We ran SOGGA on NbV2RuN4 in P3m1 and found that its cell volume per atom is 9 A^3/atom.
When Hf2ZrTiSe8 in P3m1 is calculated with HSE06+D3(BJ), the computed smallest direct gap is 0.647 eV.
When rhombohedral In3Ga2Tl2P7 in R3m, No. 160 is calculated with DFT-PBEsol, the bulk modulus B is 66 GPa.
When A15 V3Ge (uniaxial strain ε = +2.4% along [110]) is calculated with HISS, the cell volume per atom is 13 A^3/atom. In the lab, unstrained V3Ge (Pm-3n) shows a volume of 13.61 Å³/atom (diffraction).